| Crystal | Symmetry | Case | Method | Atomic volume [Å3/atom] | experimental value |
|---|---|---|---|---|---|
| LaPdP | I41md | - | PET-OMat-S (machine-learned potential) | 21 | - |
| In3AuBi4 | I-42m | - | DFT (PBEsol) | 36 | - |
| hexagonal Ti$_2$Ge | P6$_3$/mmc, No. 194 | - | DFT (r2SCAN) | 16 | - |
| monoclinic ZrPbO$_3$ | P2$_1$/m, No. 11 | - | DFT (PBEsol) | 14 | ZrPbO3 (Pbam): volume 14.27 Å³/atom (100 K, diffraction) |
| Pt | - | - | PET-MAD-S 1.6 (machine-learned potential) | 15 | volume 15.08 Å³/atom (diffraction) |
| triclinic CaKI$_2$Br | P1, No. 1 | biaxially strained by +1% in the (001) plane | DFT (r2SCAN) | 43 | - |
| monoclinic ordered Mo$_{0.5}$W$_{0.5}$GeSi | C2/m, No. 12 | - | hybrid DFT (HSE06) | 14 | - |
| trigonal RuK$_2$O$_2$F | P$\bar{3}$m1, No. 164 | - | DFT (r2SCAN) | 14 | - |
| cubic Cu$_2$Ba | Fd$\bar{3}$m, No. 227 | - | PET-OMAD-S (machine-learned potential) | 20 | - |
| TaSi7C2Ge6 | Imm2 | - | hybrid DFT (HSE06) | 19 | - |
| trigonal CaSrNBr | P$\bar{3}$m1, No. 164 | - | PET-OMat-S (machine-learned potential) | 23 | - |
| orthorhombic NiPtHf$_2$ | Amm2, No. 38 | - | DFT (r2SCAN) | 17 | - |
| monoclinic AlCuSeS | Cm, No. 8 | - | MS-B86bl | 20 | - |
| SrTa2O6 | P4/mmm | - | hybrid DFT (HSE06) | 14 | SrTa2O6 (Pnma): volume 13.12 Å³/atom (diffraction) |
| SrS | P63/mmc | - | PET-OMAD-S+D3(BJ) (machine-learned potential) | 26 | SrS (Fm-3m): volume 27.26 Å³/atom (diffraction) |
| Ga4TeS3H4 | P1 | - | PET-OMat-S+D3(BJ) (machine-learned potential) | 20 | - |
| monoclinic GaAuMgSe$_3$ | Cm, No. 8 | - | hybrid DFT (HSE06) | 25 | - |
| cubic ScMg$_4$Sr | F$\bar{4}$3m, No. 216 | [110] axis strained uniaxially by +1.6% | PET-OMat-S (machine-learned potential) | 27 | - |
| LaNiCuGa | R3m | -1.5% uniaxial strain along [1-100] | r2SCAN+rVV10 | 19 | - |
| orthorhombic GaZn$_2$AuSr | Imm2, No. 44 | - | hybrid DFT (HSE06) | 21 | - |
| NiCoO2 | R-3m | +3.6% biaxial strain in the (0001) plane | MACE-MPA-0 (machine-learned potential) | 11 | - |
| IrCo2Si3 | P4/mmm | - | DFT (PBEsol) | 11 | - |
| tetragonal Al$_4$Nb$_2$La | I4/mmm, No. 139 | - | hybrid DFT (HSE06) | 19 | - |
| tetragonal AlP | P4$_2$/mnm, No. 136 | biaxially strained by -3% in the (100) plane | r2SCAN+D3(BJ)-ATM | 21 | - |